First-principles data

Compound & Symmetry & Method & Remark & Volume [Å³ per atom] & expt. \\
\hline
Al1 Cd1 Pt4 Zn2 & Amm2, orthorhombic & DFT-HSE06 & - & 15.0 & - \\
Be2Mg4TeSe2S3 & Cm & DFT-PBEsol & - & 22.2 & - \\
Al1 N2 Ti1 & P3m1, trigonal & DFT-r2SCAN & - & 11.4 & - \\
Ir2 Tl1 U2 & P4/mbm, tetragonal & DFT-PBEsol & - & 20.2 & - \\
V12Ga2NiPd & Fm-3 & DFT-PBEsol & - & 13.0 & - \\
BaSrAgCuO4 & Pmmm & DFT-PBEsol & - & 14.6 & - \\
Sc1 Se2 Tl1 & R-3m, rhombohedral & r2SCANh+SOC & - & 26.0 & - \\
Cl2 Hg1 S1 Sb2 Se1 & Cm, monoclinic & DFT-PBEsol & - & 26.9 & - \\
Pb4 S4 Se3 Sn4 Te1 & Cm, monoclinic & PET-OMat-S (machine-learned potential) & doubtful: the cells may differ in a second way, such as a distortion that only some of them made, so their differences needn't come from the stated change & 28.3 & - \\
Cd1 O1 Zn1 Zr4 & P-1, triclinic & DFT-HSE06 & - & 18.5 & - \\
O8 W2 Zr1 & P-3m1, trigonal & rev-vdW-DF2 & - & 16.3 & O8 W2 Zr1 (P213): volume 17.44 Å³/atom (diffraction) \\
Ba1 O3 Sn1 & R-3c, rhombohedral & MS-B86bl & - & 14.5 & Ba1 O3 Sn1 (Pm-3m): volume 13.87 Å³/atom (diffraction) \\
Pr2SOTe & F222 & DFT-PBEsol & - & 23.6 & - \\
K1 Rh1 Se2 & P-3m1, trigonal & DFT-r2SCAN & - & 23.1 & - \\
Ba1 O3 Ti1 & C2/m, monoclinic & rigid-ion Morse (force field) & - & 17.0 & Ba1 O3 Ti1 (R3m): volume 12.84 Å³/atom (diffraction) \\
Mo1 V3 & Cmcm, orthorhombic & PET-OMAD-S (machine-learned potential) & - & 13.5 & - \\
Bi4 Cs3 Rb1 Sn4 & Cm, monoclinic & DFT-r2SCAN & - & 43.4 & - \\
Ag2Cu & Fmmm & DFT-PBEsol & - & 14.9 & - \\
Au1 Cu2 Y3 & P4/mmm, tetragonal & r2SCAN+SOC & - & 21.5 & - \\
As1 Ge2 Mg2 P1 Sb2 & C2, monoclinic & PBEsol+D3 & - & 26.8 & - \\
Br5 Cs2 F1 Re1 & I4mm, tetragonal & r2SCAN+D3(BJ) & not the ground state & 33.1 & - \\
Cu1 K1 Si2 & P4/mmm, tetragonal & DFT-r2SCAN & - & 40.2 & - \\
Ga1 In3 Pd8 Sr4 & Fmm2, orthorhombic & DFT-r2SCAN & - & 23.4 & - \\
Ni1 Ti1 & Cmcm, orthorhombic & DFT-r2SCAN & - & 13.5 & Ni1 Ti1 (P21/m): volume 13.73 Å³/atom (diffraction) \\